r2SCAN meta-GGA predicts that zinc tin phosphide [P-4m2, #115] (-1% biaxial strain in the (001) plane) has a unit-cell parameter a of 3.962 angstrom, a length of lattice vector c of 5.686 angstrom, a ρ of 4.577 g/cm^3, a mean NN distance of 2.404 angstrom, a shortest P nearest-neighbour distance of 2.367 angstrom and a largest P–ligand distance in the first coordination shell of 2.514 angstrom. When unstrained ZnSnP2 (chalcopyrite, I-42d) is measured, the density is 4.52 g/cm³ (298 K, X-ray).

HSE06 hybrid DFT gives Sc3AlN4 [Pm-3m] (at 2 GPa) a unit-cell parameter a of 4.398 angstrom, a ρ of 4.254 g/cm^3, a mean NN distance of 2.199 angstrom, a shortest N nearest-neighbour distance of 2.199 angstrom, a largest N–ligand distance in the first coordination shell of 2.199 angstrom and a dilatation ΔV/V of -0.876 %.

HSE06 hybrid DFT gives the calcium lead telluride Ca4PbTe5 [I4/mmm, #139] a unit-cell parameter a of 4.533 angstrom, a length of lattice vector c of 32.09 angstrom, a ρ of 5.064 g/cm^3, a mean NN distance of 3.191 angstrom, a shortest Ca nearest-neighbour distance of 3.180 angstrom and a largest Ca–ligand distance in the first coordination shell of 3.225 angstrom.

r2SCAN meta-GGA gives the aluminum gallium nitride AlGaN2 [R3m, #160] a unit-cell parameter a of 3.135 angstrom, a length of lattice vector c of 30.73 angstrom, a ρ of 4.749 g/cm^3, a mean NN distance of 1.907 angstrom, a shortest N nearest-neighbour distance of 1.883 angstrom and a largest N–ligand distance in the first coordination shell of 1.958 angstrom.

r2SCAN meta-GGA predicts that TlSe-type InGaSe2 [I4/mcm, #140] has a unit-cell parameter a of 8.230 angstrom, a length of lattice vector c of 6.096 angstrom, a ρ of 5.510 g/cm^3, a mean NN distance of 2.573 angstrom and an average distance between Ga and its 4 nearest neighbours of 2.415 angstrom. When it is measured, a = 8.051, c = 6.317 Å (X-ray diffraction).

r2SCAN meta-GGA predicts that intermetallic BaMg2AuZn [I4mm, #107] has a unit-cell parameter a of 4.561 angstrom, a length of lattice vector c of 12.27 angstrom, a ρ of 5.835 g/cm^3 and a mean NN distance of 2.932 angstrom.

r2SCAN meta-GGA predicts that intermetallic Ag5Sn [C2, #5] (-1% biaxial strain in the (100) plane) has a unit-cell parameter a of 8.963 angstrom, a b lattice parameter of 5.053 angstrom, a length of lattice vector c of 5.625 angstrom, a ρ of 10.06 g/cm^3, a mean NN distance of 2.918 angstrom and a shortest Sn nearest-neighbour distance of 2.928 angstrom.

r2SCAN meta-GGA predicts that CsCl-type ScIr has a unit-cell parameter a of 3.218 angstrom, a ρ of 11.82 g/cm^3, a mean NN distance of 2.787 angstrom and an average distance between Ir and its 8 nearest neighbours of 2.787 angstrom. Experimentally, ScIr (Pm-3m) has a = 3.206 Å.

r2SCAN meta-GGA gives BaB2GeO6 [R-3, #148] (-1.5% uniaxial strain along [0001]) a unit-cell parameter a of 4.869 angstrom, a length of lattice vector c of 17.01 angstrom, a ρ of 4.673 g/cm^3, a mean NN distance of 1.559 angstrom, a shortest B nearest-neighbour distance of 1.376 angstrom and a largest B–ligand distance in the first coordination shell of 1.376 angstrom.

r2SCAN meta-GGA gives ScIn2N3 [P3m1] (-1% biaxial strain in the (0001) plane) a unit-cell parameter a of 3.483 angstrom, a length of lattice vector c of 8.606 angstrom, a ρ of 5.817 g/cm^3, a mean NN distance of 2.126 angstrom, a shortest In nearest-neighbour distance of 2.152 angstrom and a largest In–ligand distance in the first coordination shell of 2.175 angstrom.

r2SCAN meta-GGA predicts that the ruthenium germanide Ru5Ge [P2/m, #10] has a unit-cell parameter a of 3.774 angstrom, a b lattice parameter of 3.782 angstrom, a length of lattice vector c of 6.081 angstrom, a ρ of 11.61 g/cm^3, a mean NN distance of 2.602 angstrom and an average distance between Ge and its 12 nearest neighbours of 2.728 angstrom.

r2SCAN meta-GGA predicts that intermetallic LaZnAl [Imma, #74] has a unit-cell parameter a of 5.630 angstrom, a b lattice parameter of 5.726 angstrom, a length of lattice vector c of 8.025 angstrom, a ρ of 5.938 g/cm^3 and a mean NN distance of 2.979 angstrom.

r2SCAN meta-GGA predicts that chalcopyrite zinc silicon phosphide (at 10 GPa) has a unit-cell parameter a of 5.219 angstrom, a length of lattice vector c of 10.17 angstrom, a ρ of 3.725 g/cm^3, a mean NN distance of 2.221 angstrom, a shortest Zn nearest-neighbour distance of 2.284 angstrom and a largest Zn–ligand distance in the first coordination shell of 2.284 angstrom. In experiments on ZnSiP2 (I-42d) at ambient pressure, the density is 3.39 g/cm³ (X-ray). In experiments on ZnSiP2 (chalcopyrite, I-42d) at ambient pressure, a = 5.4, c = 10.441 Å (298 K).

r2SCAN meta-GGA gives the yttrium indium gallium selenide Y4In3GaSe2 [Pm, #6] (+2.4% uniaxial strain along [010]) a unit-cell parameter a of 7.488 angstrom, a b lattice parameter of 4.443 angstrom, a length of lattice vector c of 7.980 angstrom, a ρ of 6.089 g/cm^3, a mean NN distance of 2.833 angstrom and a shortest In nearest-neighbour distance of 2.611 angstrom.

rVV10 gives selenium(IV) oxide [C2/c, #15] a unit-cell parameter a of 6.755 angstrom, a b lattice parameter of 5.504 angstrom, a length of lattice vector c of 5.118 angstrom, a ρ of 3.933 g/cm^3, a mean NN distance of 1.781 angstrom and a lattice parameter β (conventional cell) of 99.96 °. As measured, SeO2 (downeyite, P42/mbc) has a density of 4.161 g/cm³ (X-ray).

r2SCAN+D3(BJ) predicts that phosphorus [Amm2, #38] (+2% biaxial strain in the (001) plane) has a unit-cell parameter a of 3.306 angstrom, a b lattice parameter of 10.14 angstrom, a length of lattice vector c of 7.761 angstrom, a ρ of 2.373 g/cm^3, a mean NN distance of 2.185 angstrom and a shortest P nearest-neighbour distance of 2.149 angstrom. Measurements on unstrained P (phase not stated) find a density of 1.82 g/cm³ (300 K).